At the r2SCAN meta-GGA level, NiAs-type VS shows a lattice constant a of 3.176 Å, a lattice constant c of 6.061 Å, a density of 5.206 g/cm³ and a mean distance to the nearest neighbour of 2.379 Å. When it is measured, a = 3.35 Å (hP4) and the density is 4.89 g/cm³ (hexagonal, theoretical density).
According to HSE06 hybrid DFT, GeSeS (P2/m) (with the lattice vectors of PbSeS) has a calculated smallest direct gap of 0.921 eV.
According to HSE06 hybrid DFT, NiBiNO (P4/nmm) (3 GPa) has a density of states within about 0.2 eV of the Fermi level of 0.110 states/eV per atom.
At the r2SCAN meta-GGA level, TiMoTaC₃ (P3m1) (16 GPa) shows a lattice constant a of 3.057 Å, a lattice constant c of 7.476 Å, a density of 9.901 g/cm³, a mean distance to the nearest neighbour of 2.152 Å, a shortest distance from Ti to its first shell of neighbours of 2.128 Å and a longest distance from Ti to its first shell of neighbours of 2.161 Å.
According to DFT (PBEsol), UNiSn₂ (P4/nmm) (remark: not the ground state) has a lowest optical phonon at the zone centre (negative if imaginary) of 37.67 cm⁻¹.
According to HSE06+D3(BJ), La₂CCl₂ (P3̄m1) has a calculated smallest direct gap of 1.049 eV and a hole mass (harmonic mean over directions) of 1.963 m_e.
At the HSE06+D3(BJ) level, C₁₄H₈S₆ (P2₁/c) (4 GPa) (remark: doubtful: the cell isn't fully relaxed) shows a lowest optical phonon at the zone centre (negative if imaginary) of 22.46 cm⁻¹.
According to r2SCAN meta-GGA, Mn₈Ge (I4/mmm) ((001) plane strained biaxially by +0.8%) has a density of states within about 0.2 eV of the Fermi level of 1.068 states/eV per atom, an energy relative to the unstrained cell of 0.924 meV/atom and a mean in-plane stress, positive in tension of 1.852 GPa.
According to HSE06 hybrid DFT, Sr₂Ti₂SnO₈ (C2/m) has a calculated smallest direct gap of 4.757 eV.
At the WC level, In₂BP₂As (I4̄m2) shows a calculated band gap of 0.00 eV.
At the SevenNet-0 (machine-learned potential) level, Li₂CaPH (Cmcm) (remark: without LO-TO splitting) shows a highest zone-center phonon of 1051 cm-1.
According to GFN1-xTB (tight binding), PtNi₂Si₄ (R3̄m) has a lowest optical phonon at the zone centre (negative if imaginary) of 42.84 cm⁻¹.
According to DFT (PBEsol), Rb₂TlRuF₆ (Fm3̄m) has a spin polarisation near the Fermi level of -99.98 % and a largest spin moment on one atom of 0.822 μB.
According to DFT (PBEsol), NaBiTi2O6 (C2/m) has a calculated smallest direct gap of 2.851 eV. In experiments on Bi0.5Na0.5TiO3 (rhombohedral perovskite, R3c), the band gap is 3.3 eV.
According to HSE06 hybrid DFT, LuSbO₃ (R3m) has a volume of 17.0 Å³/atom.
At the r2SCAN+D3(BJ) level, monoclinic VTe₂ ((010) in-plane biaxial strain of +2%, no out-of-plane cell relaxation) shows a calculated band gap of 0.00 eV.
According to r2SCAN meta-GGA, Lu₃Ta₂N₅O₂ (I4/mmm) has a hole mass (harmonic mean over directions) of 0.859 m_e.
According to r2SCAN+SOC, Y4BSeS2 (P2/m) (remark: doubtful: it includes the strain energy of another functional's geometry) has an energy relative to the Cmmm order of 43.15 meV/atom.
At the HSE06 hybrid DFT level, MgMnSe2 (P-4m2) (+2% biaxial strain in the (001) plane, other dimensions held) shows a magnetic moment of 1.25 μB/atom.
At the r2SCAN meta-GGA level, Cs₂Ag₃FeO₄ (Ibam) shows a magnetic moment of 0.00 μB/atom.
According to MGGAC, Ca₂RhZnO₆ (C2/m) (5 GPa) has a largest spin moment on one atom of 1.532 μB.
At the PET-OMAD-S (machine-learned potential) level, Ti₈InC₄ (I4/m) (remark: without LO-TO splitting) shows a highest zone-center phonon of 678 cm-1.
According to DFT (PBEsol), Ag₂HgSnS₃Se (Pc) has a volume of 25.0 Å³/atom.
At the HSE06 hybrid DFT level, CaCoAgSi₂ (I4̄m2) shows a volume of 17.8 Å³/atom.
According to TASK, CuAl₂PS₂ (I4̄m2) has a calculated band gap of 1.96 eV.
According to SCAN+rVV10, CrFe₂Ni₅ (I4/mmm) (remark: doubtful: it includes the strain energy of another functional's geometry) has a formation energy of 0.03 eV/atom.
At the SevenNet-0+D3(BJ) (machine-learned potential) level, Sr₂Zr₃O₈ (C2/m) shows a volume of 15.5 Å³/atom.
At the rev-vdW-DF2 level, SO₃ (P2₁/c) shows an electron effective mass of 0.82 m_e.
At the HSE06 hybrid DFT level, TaNbPt (P4/nmm) (remark: doubtful: it includes the strain energy of another functional's geometry) shows a formation energy of -0.53 eV/atom.
According to r2SCAN meta-GGA, Ru2NiCu5 (C2/m) has a lattice constant a of 5.445 Å, a lattice constant b of 8.563 Å, a lattice constant c of 4.885 Å, a density of 9.903 g/cm³, a mean distance to the nearest neighbour of 2.443 Å and a β of the conventional cell of 121.6 °.
According to WC, MnFePtNi (P4mm) (12 GPa) (remark: not the ground state; doubtful: the cell's symmetry or starting geometry may have kept it from a lower structure) has a magnetic moment of 1.27 μB/atom.
According to DFT (PBEsol), Cu₃O₂ (R3̄m) has a magnetic moment of 0.09 μB/atom.